When Bi2GeO5 (No. 36) is calculated with r2SCAN, the bulk modulus is 67 GPa. When C12H8O4 (No. 2) is calculated with r²SCAN+rVV10, the bulk modulus is 26 GPa. When Zr6CuBi2 (No. 189) is calculated with r2SCAN, the bulk modulus is 110 GPa. When VRh2Pd (No. 123) is calculated with r2SCAN, the bulk modulus is 238 GPa. When Sr5Mg4Ag (No. 123) is calculated with r2SCAN, the bulk modulus is 22 GPa. Experimentally, Cu3V2O8 (P-1) has a bulk modulus of 52 GPa (high-pressure synchrotron X-ray diffraction). When β-copper(II) orthovanadate is calculated with r2SCAN, the bulk modulus is 80 GPa. When BiFeIrO6 (No. 163) is calculated with r²SCAN+U, the bulk modulus is 166 GPa. We ran r2SCAN on Ca6Sn2O (No. 225) and found that its bulk modulus is 44 GPa. We ran r2SCAN on HfV8W3 (No. 156) and found that its bulk modulus is 223 GPa. When TaNb14Ge (P4/mmm) is calculated with r2SCAN, the bulk modulus is 174 GPa. We ran r2SCAN on V3Cr3Mn2 (Pmmm) and found that its bulk modulus is 103 GPa. We ran r2SCAN on BaPdP2O7 (No. 62) and found that its bulk modulus is 34 GPa. When Sc2Ni2Zn3 (No. 12) is calculated with r2SCAN, the bulk modulus is 111 GPa. We ran r2SCAN on LaAg2Au4 (No. 139) and found that its bulk modulus is 107 GPa. We ran r²SCAN+rVV10 on VMo3Se8 (P-6m2) and found that its bulk modulus is 48 GPa. When Cu2Au8Al (No. 12) is calculated with r2SCAN, the bulk modulus is 150 GPa. When MgRuRh6 (P4/mmm) is calculated with r2SCAN, the bulk modulus is 237 GPa. When Zr4TiAg (No. 123) is calculated with r2SCAN, the bulk modulus is 98 GPa. When Mn2Ti3Sn(PO4)6 (No. 146) is calculated with r²SCAN+U, the bulk modulus is 138 GPa. We ran r²SCAN+rVV10 on NiPt5Se12 (No. 12) and found that its bulk modulus is 45 GPa. When CuInGeSe4 (I-4) is calculated with r²SCAN+rVV10, the bulk modulus is 40 GPa. As measured, ZnTe (F-43m) has a bulk modulus of 51 GPa. We ran r²SCAN+rVV10 on zinc telluride (No. 63) and found that its bulk modulus is 39 GPa. When CaSn3Te4 (Cmmm) is calculated with r²SCAN+rVV10, the bulk modulus is 45 GPa. When La4Ag2AuIn (No. 166) is calculated with r2SCAN, the bulk modulus is 58 GPa.